Simulation summary

compound & symmetry & theory & cell volume per atom [Å^3/atom] & expt. \\
\hline
LaCeVN4 & Cmcm & r2SCAN & 13.3 & - \\
Cr2TiO4 & I41/amd & r2SCAN+U & 12.3 & - \\
tetragonal AcNbON$_2$ & No. 99 & r2SCAN & 14.0 & - \\
trigonal YScAu$_2$Si$_2$ & No. 156 & r2SCAN & 19.0 & - \\
monoclinic Sr$_3$PdIrO$_6$ & No. 15 & r2SCAN & 14.2 & - \\
orthorhombic Ca$_2$GeSi & No. 38 & r2SCAN & 24.1 & - \\
ScIrGa5 & P4/mmm & r2SCAN & 17.0 & - \\
hexagonal YInSeS & No. 187 & r2SCAN+rVV10 & 26.6 & - \\
rhombohedral Pt$_2$AgB & No. 166 & r2SCAN & 14.4 & - \\
triclinic NiPd$_2$Sn$_8$ & No. 2 & r2SCAN & 23.8 & - \\
orthorhombic NiPd$_6$Al$_2$ & No. 69 & r2SCAN & 14.1 & - \\
hexagonal strontium titanium oxide & No. 194 & r2SCAN & 12.3 & SrTiO3 (Pm-3m): volume = 11.91 Å³/atom (diffraction) \\
monoclinic C$_{16}$H$_{18}$O$_2$ & No. 15 & r2SCAN+rVV10 & 8.8 & - \\
Rb3Dy2ErO6 & C2/m, #12 & r2SCAN & 16.9 & - \\
monoclinic K$_2$CeS$_3$ & No. 12 & r2SCAN+rVV10 & 27.7 & - \\
tetragonal ScTaRu & No. 139 & r2SCAN & 19.2 & - \\